First-principles data

Task: estimate the HSEsol result for ScGaAl2N4 (Cmmm) (at 16 GPa).
Answer: computed band gap Eg 3.36 eV

Task: estimate the SevenNet-l3i5 (machine-learned potential) result for Be5STe4 (R3m) (-1% biaxial strain in the (10-10) plane).
Answer: total energy per atom referenced to zero strain 1.323 meV atom⁻¹ and mean in-plane stress σ∥ (positive = tensile) -1.026 GPa

Task: estimate the DFT-PBEsol result for orthorhombic CoGe₂ (cobalt digermanide) (Cmce, No. 64) ([001]–[100] shear strain: +3.6%).
Answer: density of electronic states g(E) within roughly 0.4 eV on either side of the Fermi level 0.449 states/eV per atom, total energy per atom referenced to zero strain 4.033 meV atom⁻¹ and shearing stress 2.570 GPa

Task: estimate the DFT (r2SCAN) result for tetragonal LaZr₃ (P4/mmm, No. 123).
Answer: density of electronic states g(E) within roughly 0.2 eV on either side of the Fermi level 1.345 states/eV per atom, average vF 3.391 10⁵ m/s, orientationally averaged unscreened plasma frequency 4.599 eV, intraband plasma energy for polarisation parallel to the c axis 4.035 eV, directionally averaged resistivity–mean free path product 9.928 10⁻¹⁶ Ω m² and basal-plane ρλ 8.526 10⁻¹⁶ Ω m²

Task: estimate the hybrid DFT (HSE06) result for TlCdFBr2 (P21/m) (remark: doubtful: it includes the strain energy of another functional's geometry).
Answer: formation energy from the elements -1.37 eV atom⁻¹

Q: What does revTPSS give for MgYIr2In2 (P-3m1)?
A: The density of electronic states g(E) within roughly 0.2 eV on either side of the Fermi level is 0.395 states/eV per atom.

Q: What does DFT (r2SCAN) give for wurtzite SiGe (P63mc) (at 3 GPa)?
A: The average volume per atom is 20.6 Å^3/atom.

Q: What does rVV10 give for hexagonal Mg₃CuGa₃Ge₂ (P-62m, No. 189)?
A: The average volume per atom is 18.7 Å^3/atom.

Task: estimate the vdW-DF-cx result for α-selenious anhydride (-3% biaxial strain parallel to (001), zero out-of-plane strain).
Answer: computed minimum direct band gap 3.798 eV

Task: estimate the optB88-vdW result for orthorhombic MgZnYSi₂ (Pmmm, No. 47) (remark: doubtful: the cell and its end members may not have kept one structure).
Answer: formation energy referenced to the P4/mmm phases of Mg₂YSi₂ and Zn₂YSi₂ -23.44 meV atom⁻¹

Q: What does MACE-MPA-0 (machine-learned potential) give for hexagonal VCrIr₃Co₃ (P-6m2, No. 187) (remark: without LO-TO splitting)?
A: The highest-frequency Γ mode without LO–TO splitting is 258 cm-1.

Q: What does DFT (r2SCAN) give for orthorhombic ordered Cd₀.₂₅Zn₀.₇₅O (Amm2, No. 38) (at the lattice parameters of MgZn₃O₄)?
A: The ⟨dNN⟩ is 1.930 Å and the average nearest-neighbor distance at the 4-coordinate Cd site is 2.125 Å.

Task: estimate the TPSS result for monoclinic BiS₂ (bismuth disulfide) (C2/c, No. 15).
Answer: computed minimum direct band gap 0.758 eV

Task: estimate the hybrid DFT (HSE06) result for La3AuS6 (P-1) (remark: without LO-TO splitting).
Answer: highest-frequency Γ mode without LO–TO splitting 348 cm-1

Task: estimate the PET-OMAD-S (machine-learned potential) result for HfO2 (P42/nmc).
Answer: Voigt–Reuss–Hill shear modulus 72.84 GPa, polycrystalline Young's modulus (Hill) 192.8 GPa, single-crystal elastic constant C11 371.7 GPa, single-crystal elastic constant C12 216.3 GPa, single-crystal elastic constant C13 57.09 GPa and single-crystal elastic constant C33 292.6 GPa
As measured, HfO2 (P21/c) has a shear modulus of 109.2 GPa (powder, sonic resonance at room temperature). As measured, HfO2 (monoclinic, P21/c) has a Young's modulus of 240 GPa (298 K).

Q: What does DFT (LDA) give for tetragonal SiP (silicon monophosphide) (I4mm, No. 107)?
A: The average volume per atom is 15.5 Å^3/atom.
Experimentally, SiP (Cmc21) has a volume of 20.64 Å³/atom (293 K, diffraction).

Task: estimate the hybrid DFT (HSE06) result for Hf3NbC4 (Cmmm).
Answer: bulk modulus B0 269 GPa

Q: What does DFT-PBEsol give for Hf2ZrCo3Zn3In3 (Imm2)?
A: The formation energy from the elements is -0.20 eV atom⁻¹.

Task: estimate the PET-OMat-S (machine-learned potential) result for tetragonal Cs₂N₃Br (P4/mbm, No. 127).
Answer: bulk modulus B0 14 GPa

Task: estimate the DFT-PBEsol result for monoclinic K₂CaSnS₄ (P2/m, No. 10).
Answer: frequency of the lowest Γ-point optical mode (negative values denote imaginary frequencies) 72.48 cm-1

Task: estimate the WC result for orthorhombic ordered Ge₀.₅Si₀.₅O₂ (Cmmm, No. 65) ((010) in-plane biaxial strain of +0.8%).
Answer: computed minimum direct band gap 2.695 eV

Q: What does DFT-PBEsol give for tetragonal Mg₂Y₃Ag (P4/mmm, No. 123)?
A: The formation energy from the elements is -0.18 eV atom⁻¹.

Task: estimate the WC result for tetragonal La₂NiGa (P4/mmm, No. 123).
Answer: density of electronic states g(E) within roughly 0.2 eV on either side of the Fermi level 0.815 states/eV per atom and average vF 3.566 10⁵ m/s

Q: What does hybrid DFT (HSE06) give for AgIn2 (P63/mmc)?
A: The formation energy from the elements is -0.02 eV atom⁻¹.